Simulation summary

GW (G₀W₀@PBEsol) run on tetragonal Be2Cd3SSe4 (space group I-4m2) finished: calculated min. direct gap = 1.815 eV
r2SCAN+D3(BJ) run on triclinic C4H5BrClN3 (space group P-1), +4.5% equibiaxial strain in (001), other strain components zero finished: strain energy = 3.699 meV/atom, half-trace of the in-plane stress tensor (compression negative) = 0.892 GPa
r2SCAN run on Au2Al2C3 (space group R3m) finished: unit cell dimension a = 3.397 Å, c = 28.13 Å, density = 8.578 g/cm3, mean nearest-neighbor separation = 2.005 Å, shortest Al–X distance (X in the first shell) = 1.968 Å, distance from Al to its farthest first-shell neighbor = 2.128 Å
PBEsol run on monoclinic Zr2TiWSi4 (space group Pm), +2.25% equibiaxial strain in (001) finished: density of electronic states g(E) within roughly 0.2 eV on either side of the Fermi level = 0.612 states/eV per atom, strain energy = 13.57 meV/atom, half-trace of the in-plane stress tensor (compression negative) = 5.828 GPa
TM run on rhombohedral TlBiS2 (thallium bismuth sulfide) (space group R3m) finished: hole effective mass (harmonic mean over directions) = 0.256 mₑ
r2SCAN+D3(BJ) run on orthorhombic Hf4Ni4BiSb3 (space group Pmm2) finished: density = 10.14 g/cm3, mean nearest-neighbor separation = 2.563 Å
MACE-MPA-0 (machine-learned potential) run on AlB4P4Sb (space group Imm2) finished: heat of formation = -0.13 eV per atom
PBEsol run on tetragonal YMnRh2 (space group P4/mmm) finished: heat of formation = -0.38 eV per atom
BEEF-vdW run on Mg3Sn2S3Te2 (space group R3m) finished: calculated min. direct gap = 1.278 eV
PBEsol run on monoclinic Cu4AlInS6 (space group Cm), uniaxial [001] strain of -2% finished: atomic volume = 18.4 Å^3/atom
optPBE-vdW run on Pt3Au7 (space group Amm2) finished: density of electronic states g(E) within roughly 0.2 eV on either side of the Fermi level = 0.475 states/eV per atom
HSE06+D3 run on SnPt2O6 (space group C2/m), +4.5% shear strain between [001] and [010] finished: mean nearest-neighbor separation = 2.015 Å, shortest O–X distance (X in the first shell) = 2.008 Å, distance from O to its farthest first-shell neighbor = 2.099 Å
HSE06 run on cubic Cd7Al (space group Fm-3m) finished: heat of formation = 0.05 eV per atom
r2SCAN run on rutile magnesium fluoride (space group P42/mnm), +2% equibiaxial strain in (110) finished: atomic volume = 11.2 Å^3/atom [experimental value: unstrained MgF2 (P42/mnm): volume 10.87 Å³/atom (diffraction)]
HSE06 run on tetragonal GdSc2ZnN (space group P4/mmm) finished: atomic volume = 18.9 Å^3/atom
PET-OMat-S (machine-learned potential) run on monoclinic La2W2C3 (space group C2/m) finished: Hill shear modulus = 77.92 GPa, Young's modulus (Voigt–Reuss–Hill average) = 196.6 GPa, Hill-averaged Poisson ratio = 0.262, speed of sound (longitudinal, polycrystalline) = 4.972 km s⁻¹, vt (polycrystal) = 2.825 km s⁻¹, elastic-constant Debye temperature TD = 366.8 K
MACE-MPA-0 (machine-learned potential) run on orthorhombic URe2 finished: atomic volume = 18.1 Å^3/atom [experimental value: volume 18.12 Å³/atom (diffraction)]
PET-OMat-S+D3(BJ) (machine-learned potential) run on triclinic C20H10N4S2 (space group P-1), under 3 GPa pressure finished: lowest optical-branch frequency at the BZ center (negative for an imaginary mode) = 36.30 1/cm
PBEsol run on Pb2ZnGe2O7 (space group P-421m), at 9 GPa finished: calculated bandgap = 1.90 eV
HSE06 run on Ni4Mo3WS16 (space group C2) finished: calculated bandgap = 0.00 eV
HSE06 run on monoclinic CaSc2SiO6 (space group Cc) finished: calculated min. direct gap = 6.233 eV
HSE06 run on trigonal In2AlP2As (space group P3m1), -1.6% equibiaxial strain in (0001) finished: electron effective mass = 0.11 mₑ
rev-vdW-DF2 run on hexagonal BN (boron nitride) (space group P-6m2), ε = +3% along [1-100], all other strain components zero finished: strain energy = 20.78 meV/atom, uniaxial stress (tension positive) = 24.80 GPa
SOGGA run on rhombohedral Y6NbSe12 (space group R-3) finished: calculated bandgap = 0.00 eV
vdW-DF3-opt2 run on tetragonal Ta4AlGe (space group I422) finished: density of electronic states g(E) within roughly 0.2 eV on either side of the Fermi level = 0.614 states/eV per atom
r2SCAN+D3(BJ) run on orthorhombic C8H6Br2N2 (space group Pca21) finished: hole effective mass (harmonic mean over directions) = 1.636 mₑ
PET-OMat-S (machine-learned potential) run on Y3Zn4Al2 (space group C2/m) finished: heat of formation = -0.46 eV per atom
r2SCAN+SOC run on tetragonal Ta2Mo3 (space group I4/mmm) finished: heat of formation = -0.20 eV per atom
r2SCAN run on Sc3SbTe2 (space group C2/c) finished: density of electronic states g(E) within roughly 0.4 eV on either side of the Fermi level = 0.632 states/eV per atom, total-energy difference E − E(ordered Immm) = -0.897 meV/atom
LDA run on trigonal InCdCrBr6 (space group P312) finished: largest local spin magnetic moment μ_spin = 2.721 μB, spin-orbit-induced magnetic anisotropy energy (positive for an easy axis) = -0.003 meV/atom, MCA energy density (+ easy axis, − easy plane) = -0.016 MJ/m³, orbital magnetic moment of the most magnetic element = 0.018 μB
vdW-DF2 run on cubic Cu6MnO8 (space group Fm-3m) finished: magnetic moment = 0.13 μB per atom
MACE-MPA-0+D3(BJ) (machine-learned potential) run on monoclinic C2Cl6Zn (space group P21/c), under 2 GPa pressure finished: atomic volume = 22.3 Å^3/atom